Computed values

compound & symmetry & system & method & remark & result & experiment \\
\hline
SrGaB$_2$O$_6$ & R$\bar{3}$, no. 148 & (0001) in-plane biaxial strain of -1% & PBEsol & - & electronic density of states near the Fermi level (within about 0.2 eV) 0.673 states/eV per atom; energy difference ΔE with respect to the unstrained lattice 1.245 meV atom⁻¹; average in-plane stress (σ$_{xx}$ + σ$_{yy}$)/2 (tensile > 0) -1.948 GPa & - \\
Ca-Y-Ga compound Ca$_2$YGa$_3$ & P4/mmm, no. 123 & - & HISS & - & electronic density of states near the Fermi level (within about 0.2 eV) 0.369 states/eV per atom & - \\
Mg-Zr-Ru-Ag compound MgZrRuAg & P4mm, no. 99 & - & rSCAN & - & electronic density of states near the Fermi level (within about 0.2 eV) 0.504 states/eV per atom; average electron speed at the Fermi level 4.410 10⁵ m/s & - \\
VNi & P4/mmm & - & PBEsol & - & electronic density of states near the Fermi level (within about 0.2 eV) 0.947 states/eV per atom; average electron speed at the Fermi level 3.527 10⁵ m/s; Hill shear modulus 95.24 GPa; polycrystalline Young's modulus (Hill) 250.6 GPa; elastic constant C$_{11}$ 416.6 GPa; elastic constant C$_{12}$ 93.70 GPa & - \\
Ba-Ir-Cu compound Ba$_2$IrCu & R3m, no. 160 & (0001) in-plane biaxial strain of -1.5% & HSE06 & - & electronic density of states near the Fermi level (within about 0.2 eV) 0.381 states/eV per atom; energy difference ΔE with respect to the unstrained lattice 4.921 meV atom⁻¹; average in-plane stress (σ$_{xx}$ + σ$_{yy}$)/2 (tensile > 0) -1.486 GPa & - \\
La-Ag-Al compound LaAg$_2$Al$_2$ & I4/mmm, no. 139 & - & PBEsol & - & electronic density of states near the Fermi level (within about 0.2 eV) 0.640 states/eV per atom & - \\
Zr-V-Ir compound Zr$_2$V$_3$Ir & R$\bar{3}$m, no. 166 & - & PBEsol & - & electronic density of states near the Fermi level (within about 0.2 eV) 0.698 states/eV per atom; Hill shear modulus 69.53 GPa; polycrystalline Young's modulus (Hill) 186.0 GPa; elastic constant C$_{11}$ 267.2 GPa; elastic constant C$_{12}$ 133.3 GPa; elastic constant C$_{13}$ 156.6 GPa & - \\
Ta-Mo compound Ta$_3$Mo$_5$ & Fmmm, no. 69 & - & HSE06 & - & electronic density of states near the Fermi level (within about 0.2 eV) 0.412 states/eV per atom & - \\
BaAgSi (barium silver silicide) & P6$_3$/mmc, no. 194 & lattice fixed to that of BaCuSi & LDA & - & electronic density of states near the Fermi level (within about 0.2 eV) 0.603 states/eV per atom & - \\
AgInSe$_2$ (silver indium selenide) & R$\bar{3}$m, no. 166 & under uniaxial strain of +0.75% in the [1$\bar{1}$00] direction & PBEsol & - & electronic density of states near the Fermi level (within about 0.2 eV) 0.372 states/eV per atom; average electron speed at the Fermi level 4.675 10⁵ m/s; energy difference ΔE with respect to the unstrained lattice 0.249 meV atom⁻¹; tension-positive uniaxial stress 0.518 GPa & - \\
Ba$_2$CuAuO$_4$ (barium copper gold oxide) & P4/mmm, no. 123 & (100) in-plane biaxial strain of -1% & LDA & - & electronic density of states near the Fermi level (within about 0.2 eV) 0.731 states/eV per atom; largest on-site spin moment 0.001 μB & - \\
Zr-Mo-Au compound Zr$_2$MoAu & Fm$\bar{3}$m, no. 225 & - & MS-PBEl & - & electronic density of states near the Fermi level (within about 0.2 eV) 0.786 states/eV per atom; average electron speed at the Fermi level 4.154 10⁵ m/s & - \\
V-Ni-Ir-Pt compound VNiIrPt & Pmmm, no. 47 & - & WC & - & electronic density of states near the Fermi level (within about 0.2 eV) 1.053 states/eV per atom; average electron speed at the Fermi level 2.320 10⁵ m/s; spin polarisation near the Fermi level 34.69 %; largest on-site spin moment 0.434 μB & - \\
MoSSe & P2$_1$/m, no. 11 & - & LDA & - & electronic density of states near the Fermi level (within about 0.2 eV) 0.259 states/eV per atom & - \\
Ta-Rh-Al compound TaRh$_2$Al$_3$ & P4mm, no. 99 & - & HSE06 & doubtful: the average over energy may be far from the value at the Fermi level itself, and can even change the other way & electronic density of states near the Fermi level (within about 0.2 eV) 0.326 states/eV per atom & - \\
PdFeOTe & P4/nmm, no. 129 & under uniaxial strain of -1.5% in the [110] direction & PBEsol+SOC & - & electronic density of states near the Fermi level (within about 0.2 eV) 0.789 states/eV per atom; largest on-site spin moment 2.794 μB; magnitude of the largest atomic orbital magnetic moment 0.076 μB & - \\
BaLaCuO$_4$ (barium lanthanum copper oxide) & I4mm, no. 107 & - & OFR2 & - & electronic density of states near the Fermi level (within about 0.2 eV) 0.271 states/eV per atom & - \\
BaIrNiAs$_2$ (barium iridium nickel arsenide) & I$\bar{4}$m2, no. 119 & - & r²SCAN & - & electronic density of states near the Fermi level (within about 0.2 eV) 0.863 states/eV per atom & - \\
Nb-W compound Nb$_2$W$_5$ & R$\bar{3}$m, no. 166 & (0001) in-plane biaxial strain of +1% & PBEsol & - & electronic density of states near the Fermi level (within about 0.2 eV) 0.388 states/eV per atom; energy difference ΔE with respect to the unstrained lattice 4.243 meV atom⁻¹; average in-plane stress (σ$_{xx}$ + σ$_{yy}$)/2 (tensile > 0) 4.310 GPa & - \\
Mg-Sc-Ir-Pt compound MgScIrPt & F$\bar{4}$3m, no. 216 & - & WC & doubtful & electronic density of states near the Fermi level (within about 0.2 eV) 0.340 states/eV per atom & - \\
Pt-Pd compound PtPd$_3$ & Pm$\bar{3}$m, no. 221 & lattice fixed to that of PtNi$_3$ & rSCAN & - & electronic density of states near the Fermi level (within about 0.2 eV) 1.344 states/eV per atom; average electron speed at the Fermi level 3.811 10⁵ m/s & - \\
Mo-Ni-Al compound MoNi$_2$Al & P4/mmm, no. 123 & - & AM05 & - & electronic density of states near the Fermi level (within about 0.2 eV) 0.766 states/eV per atom; average electron speed at the Fermi level 3.904 10⁵ m/s & - \\
CrB-type YSi & Cmcm & +1.6% uniaxial strain along [100], other dimensions held & PBEsol & - & electronic density of states near the Fermi level (within about 0.2 eV) 0.524 states/eV per atom; average electron speed at the Fermi level 4.379 10⁵ m/s; energy difference ΔE with respect to the unstrained lattice 2.828 meV atom⁻¹; tension-positive uniaxial stress 2.682 GPa & - \\
NbBSe & R-3m & +1.5% uniaxial strain along [1-100] & rVV10 & - & electronic density of states near the Fermi level (within about 0.2 eV) 0.244 states/eV per atom; energy difference ΔE with respect to the unstrained lattice 2.576 meV atom⁻¹; tension-positive uniaxial stress 3.452 GPa & - \\
Ti3NbCN3 & P4/mmm & on the lattice of Ti3HfCN3 & HSE06 & - & electronic density of states near the Fermi level (within about 0.2 eV) 0.294 states/eV per atom & - \\
Nb-Ir compound NbIr$_3$ & Pm$\bar{3}$m, no. 221 & - & WC & - & electronic density of states near the Fermi level (within about 0.2 eV) 0.398 states/eV per atom; average electron speed at the Fermi level 6.016 10⁵ m/s & - \\
CaYB$_4$ (calcium yttrium boride) & P6/mmm, no. 191 & - & PBEsol & - & electronic density of states near the Fermi level (within about 0.2 eV) 0.268 states/eV per atom; Hill shear modulus 130.0 GPa; polycrystalline Young's modulus (Hill) 300.7 GPa; elastic constant C$_{11}$ 336.5 GPa; elastic constant C$_{12}$ 47.16 GPa; elastic constant C$_{13}$ 60.45 GPa & - \\
Sc2SnS & R-3m & - & r²SCAN & - & electronic density of states near the Fermi level (within about 0.2 eV) 0.645 states/eV per atom; average electron speed at the Fermi level 3.707 10⁵ m/s & - \\
rhombohedral LaFeO$_3$ & - & - & r²SCAN & - & electronic density of states near the Fermi level (within about 0.2 eV) 0.175 states/eV per atom; spin polarisation near the Fermi level -17.61 %; largest on-site spin moment 4.044 μB & LaFeO3 (Pnma): ordered moment = 4.65 μB (for Fe, 43 K, neutron powder diffraction) \\
Sn$_3$C$_2$Si$_3$ & P3m1, no. 156 & - & AM05 & - & electronic density of states near the Fermi level (within about 0.2 eV) 0.323 states/eV per atom & - \\
Cr-Rh compound CrRh$_4$ & I4/m, no. 87 & under uniaxial strain of +1% in the [100] direction & rev-vdW-DF2 & - & electronic density of states near the Fermi level (within about 0.2 eV) 1.139 states/eV per atom; spin polarisation near the Fermi level 17.47 %; largest on-site spin moment 1.928 μB & - \\
Ba-La compound BaLa & P$\bar{6}$m2, no. 187 & - & r²SCAN & - & electronic density of states near the Fermi level (within about 0.2 eV) 1.921 states/eV per atom; direction-averaged Drude plasma frequency 2.914 eV; bare in-plane plasma frequency ω$_p$,ab 2.888 eV; c-axis Drude plasma frequency 2.967 eV; direction-averaged ρλ 16.26 10⁻¹⁶ Ω m²; ρ$_{0λ}$ within the basal plane 17.57 10⁻¹⁶ Ω m² & - \\